Rh₃Ni₃Ru₂Al₈ (space group P4/mmm, #123), biaxial ε∥ = -0.5%, (001) plane / hybrid DFT (HSE06) / theoretical band-gap energy: 0.00 eV
pre-perovskite PbTiO3 (space group I4/m) / MACE-MPA-0 (machine-learned potential) / cell volume per atom: 15.4 Å³/atom; vs lab value: volume 14.65 Å³/atom (293 K, diffraction)
VAu₂ (space group Cmcm, #63) / DFT (PBEsol) (remark: doubtful) / length of lattice vector a: 8.486 Å; vs lab value: a = 8.482, b = 4.81, c = 4.684 Å (diffraction, on the paper's own axes)
Ba₂SrP₂O₈ (space group R3̄m, #166) / DFT (r2SCAN) / me*: 0.90 m_0
Hg₂Zn₃Te₅ (space group I4̄m2, #119), biaxial ε∥ = -3%, (001) plane / DFT (r2SCAN) / length of lattice vector a: 4.304 Å / lattice parameter c: 32.83 Å / crystal density: 6.747 g cm⁻³ / average distance from each atom to its closest neighbor: 2.689 Å / shortest bond length from Te to its first coordination sphere: 2.634 Å / distance from tellurium to the furthest atom in its first coordination sphere: 2.813 Å
Ni2Cu5 (space group C2/c) / SevenNet-l3i5 (machine-learned potential) / cell volume per atom: 11.5 Å³/atom
LaTaN₂O (space group Fmmm, #69), C2/m before relaxation / HLE17 / optical transition energy (median): 3.263 eV
SrPtCuGe₂ (space group I4̄m2, #119) / DFT (PBEsol) / mean density of states in a window of roughly ±0.2 eV centred on EF: 0.482 states/eV per atom
CdZn₄S₃Se₂ (space group I4̄m2, #119) / PET-MAD-S 1.6 (machine-learned potential) (remark: without LO-TO splitting) / maximum zone-center phonon frequency (no LO-TO splitting): 310 cm-1
SrAu₃ (space group R3̄m, #166) / DFT (PBEsol) / mean density of states in a window of roughly ±0.2 eV centred on EF: 0.329 states/eV per atom / mean Fermi velocity ⟨vF⟩: 7.808 10⁵ m/s
CrPt₂ (space group Immm, #71) / SOGGA (remark: not the ground state; doubtful) / cell volume per atom: 13.6 Å³/atom
Y2TeS (space group P63/mmc) / SCAN (remark: doubtful: it includes the strain energy of another functional's geometry) / E_form: -1.95 eV/atom
Ti5Te4 (space group I4/m) / DFT (r2SCAN) / cell volume per atom: 21.7 Å³/atom; vs lab value: volume 21.65 Å³/atom (diffraction)
Ni₂AuZn (space group I4/mmm, #139), biaxial ε∥ = -2.25%, (001) plane / hybrid DFT (HSE06) / mean Fermi velocity ⟨vF⟩: 6.051 10⁵ m/s
GaBPAs (space group Pmm2) / hybrid DFT (HSE06) / theoretical band-gap energy: 0.86 eV
ZrTiSSe3 (space group Pm) / HSE12s / theoretical band-gap energy: 0.54 eV